Calculated properties

HSE06 hybrid DFT run on CsTl(BH4)2 (space group R-3m) finished: calculated minimum direct band gap = 5.63 eV, calculated band gap with SOC = 5.21 eV, calculated lowest direct bandgap including spin-orbit interaction = 5.21 eV
HSE06 hybrid DFT run on Ag2PO4 (space group P-1) finished: calculated minimum direct band gap = 0.80 eV
HSE06 hybrid DFT run on Ba₃In₂Te₆ (space group C2/c) finished: calculated minimum direct band gap = 2.10 eV, calculated band gap with SOC = 1.87 eV, calculated lowest direct bandgap including spin-orbit interaction = 1.87 eV
r2SCAN+rVV10 run on Tl₂Ba(SeO₃)₂ (space group R-3m) finished: calculated minimum direct band gap = 4.07 eV, calculated band gap with SOC = 3.70 eV
HSE06 hybrid DFT run on CsMgAsCl₆ (space group P312) finished: calculated minimum direct band gap = 4.59 eV, calculated band gap with SOC = 4.42 eV, calculated lowest direct bandgap including spin-orbit interaction = 4.47 eV
HSE06 hybrid DFT run on zinc-blende BP (space group F-43m) finished: calculated minimum direct band gap = 4.34 eV, calculated band gap with SOC = 1.95 eV; vs expt.: band gap = 2.0 eV (298 K); BP (F-43m): smallest direct gap = 4.25 eV (film, photo- and electroreflectance)
r2SCAN+rVV10 run on W2NCl9 (space group P21/c) finished: calculated minimum direct band gap = 1.84 eV, calculated band gap with SOC = 1.77 eV
r2SCAN+rVV10 run on Pb₃S₂Cl₂ (space group C2/m) finished: calculated minimum direct band gap = 1.82 eV, calculated band gap with SOC = 1.52 eV